First-principles data

Co2PtNi3Al6 (P2/m); PBEsol+DMFT; largest persistent d-electron local moment in the paramagnet 0.380 μB; maximum short-time (τ = 0) d-shell moment 1.351 μB; QP mass enhancement 1.502
Y2PtZn5 (P21/m), Au incorporated on the Zn sublattice (9-fold site), 1-in-20 replacement; DFT (r2SCAN); energy of substitution -0.39 eV
CaAgSb (Pnma); PET-MAD-S 1.6 (machine-learned potential); atomic volume 25.0 Å3/atom [lab value: volume = 24.75 Å³/atom (diffraction)]
CaS2C2O6F6 (R-3); optB86b-vdW; theoretical minimum vertical band gap 6.609 eV
Ga3AlBAs5 (Cm), Fe incorporated on the Ga sublattice (site 2 of 3), 1-in-15 replacement; MACE-MPA-0 (machine-learned potential); energy of substitution 1.42 eV
VAlF5 (Immm), (001)-oriented surface, 7.6 Å slab; PBEsol+U; magnetic moment 0.43 μB per atom
ZrNi5B2 (Immm); hybrid DFT (HSE06); N(E) within ~0.2 eV of E_F 0.273 states/eV per atom
MgHfSb (Fmmm); DFT (r2SCAN); bulk modulus B 75 GPa
Mg5PdAg4, (101) surface slab, thickness ≈ 13 Å, indexed as {510} in the underlying cubic cell, Au substituted for the outermost Ag; vdW-DF2; theoretical band gap 0.00 eV
V3Se4 (C2/m), (110)-oriented surface, 9.6 Å slab; DFT-PBEsol (remark: not the ground state); E_surf 0.94 J m⁻²
gamma TiAl; r²SCAN+rVV10; N(E) within ~0.4 eV of E_F 0.804 states/eV per atom
W3MoCrN5 (P3m1); SG4; N(E) within ~0.4 eV of E_F 0.622 states/eV per atom
Co3Pd3Ni (R3m), (11-20) surface, 5.2 Å film; EAM (force field); E_surf 1.88 J m⁻²
AgPd2AuO4 (P2/m), neutral Ag-on-Pd antisite defect (6-fold site), pure-element reservoirs, 24-atom supercell; hybrid DFT (HSE06) (remark: doubtful: it includes the strain energy of another functional's geometry); energy of formation 2.61 eV
Ti4PdCo (P2/m); MACE-MPA-0 (machine-learned potential); atomic volume 15.3 Å3/atom
Ti4In2C (I41/amd), Mo incorporated on the Ti sublattice (13-fold site), 1-in-16 replacement; DFT (r2SCAN); energy of substitution 0.97 eV
TaSn2S4Se2 (Cm), 2D form, 1 ML; rVV10; E_form -0.50 eV atom⁻¹
Ga7Al3 (P-1), neutral Ga vacancy (site 3 of 4), 30-atom cell; hybrid DFT (HSE06) (remark: doubtful); N(E) within ~0.4 eV of E_F 0.307 states/eV per atom
MnCo4Ni4 (I4/mmm), (100) surface, 14.8 Å film; DFT-PBEsol; average nearest-neighbor distance ⟨d_NN⟩ 2.397 Å; separation of the film's two opposite outermost atomic planes 13.43 Å; minimum distance between any two atoms 2.309 Å
Y6Au5Sn (Cmmm), (010)-oriented surface, 15.2 Å slab; hybrid DFT (HSE06); work function φ 3.44 eV
Zr2Ti6Si7Ge (Cm), neutral vacant Ti site (site 5 of 5), supercell size: 32 atoms; DFT (r2SCAN); N(E) within ~0.4 eV of E_F 0.442 states/eV per atom
orthorhombic SiSe2 (Ibam), Be incorporated on the Si sublattice, 1-in-12 replacement; rVV10; energy of substitution 1.25 eV
Zr2TiSiO8 (Pm); mBEEF (remark: doubtful: the cell and its end members may not have kept one structure); ZrTiO4–ZrSiO4 mixing energy (Pmn21 endmembers as reference) -0.184 meV atom⁻¹
BaYCu2Ge2 (P-3m1), neutral vacant Y site, supercell size: 24 atoms; DFT (r2SCAN); N(E) within ~0.4 eV of E_F 0.457 states/eV per atom